When a neutral O interstitial in Li2TaNbO6 (R3) (40-atom cell) is calculated with LDA, the calculated width of the largest electronic gap close to E_F is 2.707 eV and the calculated energy gap between occupied and unoccupied states is 2.707 eV.
We ran BLYP+D3(BJ) on AlIn3P3Sb (Aem2) and found that its volume per atom is 26.7 Å3/atom.
We ran PBE on the (11-20) surface of TiAs (P63/mmc) (3.7 Å film) and found that its work function φ is 4.81 eV.
We ran PBE on MoZrN2(11-20) surface (P-6m2) (6.0 Å film) and found that its work function φ is 3.58 eV.
When zinc-blende HgS is calculated with HSE03, the calculated band gap is 0.25 eV. Experiment gives HgS (F-43m) an optical gap of 0.54 eV (film, absorption edge from transmission and reflection).
When SnCs2GeBr4Cl2 (Pmmm) is calculated with PBEsol, the ρ is 4.122 g/cc, the mean nearest-neighbour (NN) spacing is 2.957 angstrom, the unit-cell edge length a is 5.458 angstrom, the unit-cell parameter b is 5.549 angstrom, the lattice parameter c is 11.28 angstrom and the average distance d_avg from Br to the 2 nearest atoms is 2.785 angstrom.
When the (100) surface of Ga3AsSb2 (I-4m2) (8.4 Å film) is calculated with PBE+D4 (remark: doubtful: it includes the strain energy of another functional's geometry), the E_surf is 0.72 J m⁻².
We ran PBE+D3(BJ) on a two-dimensional structure of CdI2-type PtSe2 (2 layers) and found that its mean nearest-neighbour (NN) spacing is 2.518 angstrom, its thickness between the outermost atoms is 7.601 angstrom and its average interlayer spacing is 4.978 angstrom.
When AlInPSb(11-20) surface (R3m) (4.3 Å film) is calculated with revTPSS, the ionisation energy is 5.36 eV.
We ran PET-MAD-S 1.6 (machine-learned potential) on Ti3SeS2(010) surface (Cm) (6.5 Å film) and found that its E_surf is 1.52 J m⁻².
We ran PBEsol on TaNaO3(100) surface (Cmcm) (14.4 Å film) (remark: doubtful: it includes the strain energy of another functional's geometry) and found that its E_surf is 0.33 J m⁻².
We ran PBE+D3 on D03 LaMg3 and found that its D(E) averaged from about 0.2 eV below to about 0.2 eV above E_F is 0.478 states/eV per atom and its average electron speed at the Fermi level is 5.901 10⁵ m/s.
We ran revPBE on a Pb-on-Sb substitution (Pb_Sb) in Li3SbS3 (R-3) (1 in 4) and found that its calculated width of the largest electronic gap close to E_F is 2.018 eV and its calculated energy gap between occupied and unoccupied states is 0.000 eV.
When a two-dimensional structure of Janus PtSSe (P3m1) (4 layers) is calculated with PBE+D3(BJ), the mean nearest-neighbour (NN) spacing is 2.448 angstrom, the thickness between the outermost atoms is 16.86 angstrom and the average interlayer spacing is 4.775 angstrom.
When a sheet of FeSe is calculated with PBEsol (remark: doubtful), the D(E) averaged from about 0.4 eV below to about 0.4 eV above E_F is 0.754 states/eV per atom.
When the (10-10) surface of Mg2CdO3 (P-3m1) (5.4 Å film) is calculated with PBE (remark: doubtful: the gap is so narrow that the bands may be crossed or inverted), the calculated direct band gap is 0.141 eV.
When a (001) film of NiSi (about 8 Å thick, with Pd for the outermost Ni) is calculated with PBE, the work function φ is 4.56 eV.
We ran PBE+U on TiZrSr2O6(100) surface (I4/m) (8.4 Å film) and found that its ionisation energy is 5.81 eV.
We ran PBE+D3(BJ) on HfSSe (P21/m) and found that its conduction-band effective mass is 0.65 m_e.
When a two-dimensional structure of PtSnSe4 is calculated with revPBE, the ionisation energy is 5.33 eV.
When AlCr2B2 MAB phase is calculated with revTPSS, the D(E) averaged from about 0.4 eV below to about 0.4 eV above E_F is 0.510 states/eV per atom.
We ran r2SCAN on ordered Ta0.5Nb0.5Al3(010) surface (C2/m) (9.6 Å film) and found that its D(E) averaged from about 0.2 eV below to about 0.2 eV above E_F is 0.394 states/eV per atom.
When Cu4ZnCaO6 (Pmm2) is calculated with LDA+U, the D(E) averaged from about 0.4 eV below to about 0.4 eV above E_F is 0.302 states/eV per atom and the mixing enthalpy with respect to Pmmn CaCu2O3 and Pmmn ZnCu2O3 is -1.692 meV/atom.
We ran PBE0@PBE on the (10-10) surface of Ca2PbF6 (P-3m1) (13.9 Å film) and found that its calculated direct band gap is 7.032 eV.
We ran PBE on a neutral Fe vacancy defect (Vac_Fe) in FeCo (R-3m) (32-atom cell) (remark: doubtful) and found that its M_tot per cell is 65.29 μ_B.
We ran r2SCAN on Ni8Hf2As3P (Amm2) and found that its D(E) averaged from about 0.4 eV below to about 0.4 eV above E_F is 0.669 states/eV per atom and its mixing enthalpy with respect to P42/mnm HfNi4As2 and P42/mnm HfNi4P2 is 1.977 meV/atom.
We ran MACE-MPA-0 (machine-learned potential) on a neutral Te vacancy in Ba2CuO2Te (P4/mmm) (24-atom cell, from the pure elements) and found that its formation energy E_f is 1.64 eV.
When a two-dimensional structure of MoSSe (Pnma) (3 layers) is calculated with rVV10, the calculated direct band gap is 1.365 eV.
We ran PET-MAD-S 1.6 (machine-learned potential) on ordered Sc0.6Al0.4N (C2/m) (remark: without LO-TO splitting) and found that its highest Γ-point phonon frequency is 664 cm-1.
We ran PBE on GaInAsSb (P3m1) (under +0.5% of biaxial strain in the (0001) plane (on the ordered crystal's own axes)) and found that its D(E) averaged from about 0.4 eV below to about 0.4 eV above E_F is 0.136 states/eV per atom.
We ran PBEsol on NiPd(11-20) surface (P-6m2) (8.0 Å film) and found that its mean nearest-neighbour (NN) spacing is 2.439 angstrom, its height difference between the highest and lowest nuclei in the film is 6.763 angstrom and its shortest interatomic distance is 2.349 angstrom.
When orthorhombic GeS (Pnma) is calculated with LDA, the calculated band gap is 0.94 eV. In the lab, GeS (Pnma) shows a band gap of 1.65 eV (orthorhombic, direct).